Computed values

CsKH2Cl4 (space group I422) was studied in GGA-PBEsol, where its average volume per atom equals 26.7 Å³ per atom.
CsLiS2 (space group Imm2) was studied in SevenNet-0 (machine-learned potential), where its minimum optical phonon frequency ω_min at the Γ point (imaginary modes negative) equals 57.99 cm-1.
Rb2AuI (space group Fm-3m) was studied in ωB97X, where its calculated band-gap energy equals 7.25 eV.
Within DD-RSH-CAM, CsLiSnBr4Cl2 (space group C2) (-3% biaxial strain in (001), no Poisson relaxation) is found to have a calculated Eg^dir of 5.336 eV.
Within revTPSS, B4CO4 (space group I-4) (remark: doubtful: it includes the strain energy of another functional's geometry) is found to have a formation energy of -1.71 eV per atom.
GaAl2N3 (space group I-4m2) (-3% uniaxial strain along [001]) was studied in PET-OMat-S+D3(BJ) (machine-learned potential), where its strain-induced change in total energy equals 5.422 meV/atom and its uniaxial tensile stress (negative in compression) equals -4.997 GPa.
Cu2ZnSnSe3S (space group Cm) was studied in r2SCAN meta-GGA (remark: doubtful: differences from other cells or methods may come from unequal k-meshes, smearings or other settings), where its minimum optical phonon frequency ω_min at the Γ point (imaginary modes negative) equals 61.40 cm-1.
Within r2SCAN meta-GGA, Ti5W3 (space group P4/mmm) is found to have a density of 10.00 g cm⁻³, an average distance from each atom to its closest neighbor of 2.700 angstrom, a cell length a of 3.225 angstrom, a c-axis length of 12.62 angstrom and a mean first-shell distance at the Ti site of 2.952 angstrom.
GaB2P2Sb (space group P3m1) was studied in revTPSS, where its formation energy equals 0.08 eV per atom.
Within PET-MAD-S 1.6 (machine-learned potential), Pd (space group Fm-3m) ((111) in-plane biaxial strain of -1.5%) is found to have a strain-induced change in total energy of 6.121 meV/atom and a mean in-plane stress σ∥ (positive = tensile) of -4.683 GPa.
Within GGA-PBEsol, HfCr2 (space group Fd-3m) (remark: without LO-TO splitting) is found to have a highest-frequency Γ mode without LO–TO splitting of 362 cm-1.
Sr2ScRuO6 (space group Fm-3m) was studied in r2SCAN meta-GGA (remark: not the ground state), where its formation energy equals -2.76 eV per atom.
CaO4Br2 (space group Ccce) (fixed SrO4Br2 cell) was studied in r2SCAN+D3(BJ), where its minimum optical phonon frequency ω_min at the Γ point (imaginary modes negative) equals 72.62 cm-1.
Within r2SCAN meta-GGA, ScIrGa2 (space group Cmcm) ([010] axis strained by +3%, remaining dimensions unchanged) (remark: without LO-TO splitting) is found to have a highest-frequency Γ mode without LO–TO splitting of 229 cm-1.
HgZnSTe (space group R3m) was studied in r2SCAN meta-GGA, where its formation energy equals -0.40 eV per atom.
K2Na2GeO4 (space group C2/m) was studied in HSE06 hybrid DFT, where its minimum optical phonon frequency ω_min at the Γ point (imaginary modes negative) equals -192.1 cm-1.
theta-Al2O3 ((001) in-plane biaxial strain of -1%) was studied in CAM-B3LYP, where its calculated Eg^dir equals 10.49 eV. As measured, unstrained Al2O3 (R-3c) has a band gap of 8.8 eV.
MgZn3O4 (space group P-4m2) was studied in MACE-MPA-0 (machine-learned potential), where its formation energy equals -1.86 eV per atom.
Al3InAs4 (space group P-43m) (external pressure of 3 GPa) was studied in GGA-PBEsol, where its average volume per atom equals 23.1 Å³ per atom.
Au3PS4 (space group P-43m) was studied in r2SCAN meta-GGA, where its formation energy equals 0.03 eV per atom.
Within r2SCAN meta-GGA, Heusler TiNi2Ga (space group Fm-3m) (remark: without LO-TO splitting) is found to have a highest-frequency Γ mode without LO–TO splitting of 259 cm-1.
Within Stillinger-Weber (force field), Cd3Zn3S5Se (space group P3m1) is found to have a compression modulus of 75 GPa.
Within DFT-LDA, Rb3AuI2 (space group I4/mmm) is found to have a C13 of 2.94 GPa, a C33 of 37.76 GPa, a C44 of 2.49 GPa, a Voigt-Reuss-Hill Poisson ratio ν_VRH of 0.316, a longitudinal acoustic velocity (polycrystalline average) of 2.220 km/s and an aggregate shear-wave velocity VS of 1.151 km/s.
ScGe (space group P21/m) was studied in rSCAN, where its near-Fermi-level density of states (DOS, window half-width ≈ 0.4 eV) equals 0.478 states/eV per atom.
Within ωB97X, TiSi2C3 (space group P63mc) (uniaxial [0001] strain of +2%) is found to have a calculated band-gap energy of 6.13 eV.
RbNa2Sc3Se6 (space group Cm) was studied in HSE06 hybrid DFT, where its minimum optical phonon frequency ω_min at the Γ point (imaginary modes negative) equals 77.43 cm-1.
Within r2SCAN+SOC, TiMoNbC3 (space group C2) is found to have an average volume per atom of 10.5 Å³ per atom.
TaAgPtNi (space group I-4m2) was studied in r2SCAN meta-GGA, where its formation energy equals -0.14 eV per atom.
Within DSH, CaO2 (space group Pna21) ((001) in-plane biaxial strain of -2%) is found to have a calculated Eg^dir of 8.292 eV.
ZnGa2SnN4 (space group I-4) was studied in GGA-PBEsol, where its me* equals 0.09 mₑ.
Within BEEF-vdW, CaAg3Ga2 (space group P6/mmm) is found to have a calculated band-gap energy of 0.00 eV.
YRuRh2C (space group P4/mmm) was studied in PET-OMat-S (machine-learned potential), where its Hill shear modulus equals 103.0 GPa, its polycrystalline Young's modulus (Hill) equals 263.9 GPa, its C11 equals 330.3 GPa, its C12 equals 122.6 GPa, its C13 equals 133.2 GPa and its C33 equals 370.8 GPa.